| formula | space group | system | theory | remark | result | experiment |
|---|---|---|---|---|---|---|
| trigonal K2Pb2Ge2O7 | P-3 | neutral O-site vacancy (V_O) (2-fold site), 26-atom cell, chemical potentials of the pure elements | PBEsol | - | formation energy 3.39 eV | - |
| orthorhombic yttrium indium oxide (YInO3) | Pnma | (100) surface plane, 11.6 Å thick | HSE06 | - | electron affinity 3.33 eV | - |
| Ti5Nb | Amm2 | - | HSE06 | - | density of states N(E) averaged over approximately EF ± 0.2 eV 0.714 states/eV per atom | - |
| cubic Zr4Bi3 | I-43d | - | HSE06 | - | density of states N(E) averaged over approximately EF ± 0.4 eV 0.627 states/eV per atom | - |
| monoclinic Cd2HgSe2Te | Cm | P atom occupying a Se lattice site (P_Se) (next to 2 Cd and 2 Hg), sublattice concentration 1/12 | LDA | - | calculated occupied-unoccupied gap 0.000 eV | - |
| rhombohedral MgCu2Zn4 | R-3m | (0001) surface plane, 12.4 Å thick | HSE06 | - | calculated E_gap 0.00 eV | - |
| AlB2P2As | I-4m2 | - | PET-OMAD-S+D3(BJ) (machine-learned potential) | - | C44 87.93 GPa; Poisson's ratio (Voigt–Reuss–Hill average) 0.260; empirically estimated Vickers hardness 10.88 GPa; longitudinal sound velocity vl (polycrystalline) 7.945 km/s; transverse sound velocity vt of the polycrystalline aggregate 4.527 km/s; Debye temperature ΘD from the average sound velocity 612.9 K | - |
| scheelite-type yttrium orthovanadate | - | Te atom occupying an Y lattice site (Te_Y), sublattice concentration 1/4 | HSE06 | - | ΔE_sub 9.11 eV | - |
| monoclinic FeNi3B2 | C2 | Zn atom occupying a Ni lattice site (Zn_Ni) (next to 4 B, 4 Fe and 7 Ni), with 8.33% zinc | r²SCAN | - | density of states N(E) averaged over approximately EF ± 0.4 eV 0.515 states/eV per atom; spin polarization around the Fermi energy -31.85 %; cell spin magnetic moment 10.99 μB; largest local magnetic moment (spin contribution) 2.634 μB | - |
| monoclinic Pb2CN2BrCl | Cm | - | HSE06 | - | volume per atom 23.1 Å^3/atom | - |
| RuAl2 | Fddd | Hf substituting for Al, 1 in 16 | r2SCAN+D3(BJ) | - | calculated widest gap in the density of states around EF 0.309 eV; calculated occupied-unoccupied gap 0.000 eV | undoped RuAl2 (Fddd): band gap 0.3 eV (polycrystal, 95% dense, Arrhenius fit of resistivity above 500 K) |
| orthorhombic pentafluorophenylsilver (AgC6F5) | Cmcm | B atom occupying a C lattice site (B_C) (site 1 of 4), with 8.33% boron | r2SCAN+D3(BJ) | - | largest local magnetic moment (spin contribution) 0.137 μB | - |
| tetragonal TiRhPdGa | I-4m2 | neutral Ga-site vacancy (V_Ga), 32-atom host supercell | r2SCAN+SOC | doubtful: the average over energy may be far from the value at the Fermi level itself, and can even change the other way | density of states N(E) averaged over approximately EF ± 0.4 eV 0.429 states/eV per atom | - |
| cubic ScRh3 | Pm-3m | (111) surface plane, 6.7 Å thick | PBEsol | - | calculated E_gap 0.00 eV | - |
| tetragonal SrCo2GeP | I4mm | - | HSE06 | - | density of states N(E) averaged over approximately EF ± 0.4 eV 0.291 states/eV per atom | - |
| monoclinic indium sulfide (In2S3) | Cm | two-dimensional structure, 3 layers thick | rVV10 | doubtful | hole effective mass (harmonic mean over directions) 2.144 m0 | - |